compound	space group	case	functional	remark	result	experiment
TiHfS$_2$Se$_2$	C2/m	two-dimensional crystal, 1L nanosheet	r2SCAN+D3(BJ)	-	formation energy -1.49 eV/atom	-
Zn$_6$HgCdSe$_8$	Cm	-	MACE-MPA-0 (machine-learned potential)	-	shear modulus (Hill average) 20.61 GPa; Young's modulus (Hill average) 54.66 GPa; highest zone-centre vibration of the computed cell 222.1 cm⁻¹; Poisson's ratio (Hill average) 0.326; longitudinal speed of sound in a polycrystal 3.815 km/s; transverse speed of sound in a polycrystal 1.940 km/s	-
CuScMg$_2$	C2/m	lithium substitutional on magnesium (Li$_{Mg}$) (12-fold site), 1 of 16 replaced	hybrid DFT (HSE06)	-	substitution energy 0.30 eV	-
GeHgO3	R-3c, No. 167	-	DFT-PBEsol	-	formation energy -1.09 eV/atom	-
W$_4$VTa	P4/mmm	(110) face, 4.4-Å-thick slab	DFT (r2SCAN)	-	surface energy 3.29 J/m2	-
MoSSe	Pmma	-	HSE06+D3(BJ)	-	calculated widest gap near the Fermi level 1.306 eV; calculated gap between filled and empty levels 1.306 eV	MoSSe (P3m1): band gap = 1.96 eV (film, 1 layer, 13 K, scanning tunnelling spectroscopy)
Zn$_6$HgCdTeSe$_7$	Cm	-	MACE-MPA-0 (machine-learned potential)	-	shear modulus (Hill average) 19.80 GPa; Young's modulus (Hill average) 52.45 GPa; highest zone-centre vibration of the computed cell 217.1 cm⁻¹; energy of mixing from CdHgZn6Te8 and CdHgZn6Se8 in the Cm structure 9.601 meV/atom; Poisson's ratio (Hill average) 0.325; longitudinal speed of sound in a polycrystal 3.718 km/s	-
gallium orthovanadate (GaVO$_4$)	Cmcm	germanium substitutional on gallium (Ge$_{Ga}$), 1 of 6 replaced	r2SCAN+D3(BJ)	-	net spin moment of the cell 1 μB; largest spin moment on one atom 0.264 μB	-
Ag$_7$Pd$_2$	P$\bar{3}$1m	(0001) face, 6.9-Å-thick slab	DFT-PBEsol	-	surface energy 1.05 J/m2	-
CuHg2BSe4	I-4	Cd substituting for Cu, 1 in 5	BEEF-vdW	-	substitution energy -0.26 eV	-
LaCoAl	Pbcm	(100) surface, 16.7 Å film	r2SCAN+rVV10	-	surface energy 0.88 J/m2	-
RuK$_2$Cl$_4$Br$_2$	I4/mmm	-	DFT (LDA)	doubtful: it includes the strain energy of another functional's geometry	formation energy -1.32 eV/atom	-
BiY$_6$O$_{12}$	R$\bar{3}$	-	r2SCAN+SOC	-	density of states within about 0.4 eV of the Fermi level 0.591 states/eV per atom	-
Ni$_2$PtPdSiGe	P2$_1$/m	-	DFT-PBEsol	-	volume 12.9 Å³/atom	-
AuIrY$_2$C	P4/mmm	-	MACE-MPA-0 (machine-learned potential)	-	shear modulus (Hill average) 47.50 GPa; Young's modulus (Hill average) 124.9 GPa; elastic constant C11 168.9 GPa; elastic constant C12 42.58 GPa; elastic constant C13 75.47 GPa; elastic constant C33 375.3 GPa	-
AlCo$_3$Mn$_2$	Cmmm	-	r2SCAN+rVV10	-	volume 11.3 Å³/atom	-